SevenNet-0 (machine-learned potential) gives trigonal TiCoNiSi6 in P3m1, no. 156 (+1% [1-100] uniaxial strain) a volume of 14.2 Å^3/atom.

PBEsol predicts that monoclinic FeNiP2Br2 in Pm, no. 6 (at a pressure of 6 GPa) has an electronic density of states near the Fermi level (within about 0.2 eV) of 0.536 states/eV per atom.

PBE predicts that tetragonal MnNi9Ga2 in P4/mmm, no. 123 has a volume of 11.3 Å^3/atom.

PBEsol gives monoclinic Ga2Al2N3Sb in Pm, no. 6 a theoretical energy gap of 0.00 eV.

rSCAN predicts that hexagonal CaMnN2 in P63/mmc, no. 194 has a net magnetization of 0.75 Bohr magnetons per atom.

GW (G₀W₀@PBE) gives monoclinic W2Se3S in Cm, no. 8 (+1.5% isotropic strain within the (100) plane) a theoretical energy gap of 1.22 eV.

PBEsol predicts that orthorhombic HfGeO4 in Pmn21, no. 31 (-0.8% isotropic strain within the (001) plane) has a theoretical energy gap of 3.90 eV.

HSE06 gives tetragonal HfTiO4 in P-4m2, no. 115 (at a pressure of 6 GPa) a theoretical energy gap of 3.92 eV. Experiment gives HfTiO4 (orthorhombic, Pbcn) an optical gap of 3.42 eV (nanostructure, nanocrystalline sputtered film, allowed indirect transition, optical transmission).

LDA gives monoclinic Mo4Se3Te5 in Pm, no. 6 (+2% [010] uniaxial strain) (remark: doubtful: the average over energy may be far from the value at the Fermi level itself, and can even change the other way) an electronic density of states near the Fermi level (within about 0.4 eV) of 0.381 states/eV per atom.

PBE gives tetragonal ZrCo2H4 in I41/a, no. 88 (cell parameters taken from ZrV2H4) a theoretical energy gap of 0.00 eV.

GLLB-SC gives ZnO ([11-20], [0001] shear strain component = +3%) a theoretical min. direct gap of 2.367 eV. When unstrained ZnO (wurtzite, P63mc) is measured, the band gap is 3.37 eV (bulk).

optB88-vdW gives rhombohedral Co3Au3Sn2 in R3m, no. 160 (at a pressure of 2 GPa) a net magnetization of 0.45 Bohr magnetons per atom.

HSE06@PBE predicts that Ta2O5 in Cmmm (-2% uniaxial strain along [010]) has a theoretical energy gap of 3.87 eV. In the lab, unstrained Ta2O5 (phase not stated) shows a band gap of 3.9 eV.

PBE gives rhombohedral Rb2Cs2PCl in R-3m, no. 166 an a of 5.970 Å, a c-axis lattice parameter of 28.22 Å, a D_calc of 2.877 g cm⁻³ and a mean NN distance of 3.470 Å.

GFN1-xTB (tight binding) gives Pt a volume of 17.3 Å^3/atom. In the lab, it shows a volume of 15.09 Å³/atom (diffraction).

rev-vdW-DF2 predicts that monoclinic PtP2SnSe6 in C2, no. 5 (-1% [001] uniaxial strain) has an a of 6.655 Å, a b of 11.56 Å, a c-axis lattice parameter of 6.968 Å, a D_calc of 5.431 g cm⁻³, a mean NN distance of 2.307 Å and a d_min(Sn–first shell) of 2.859 Å.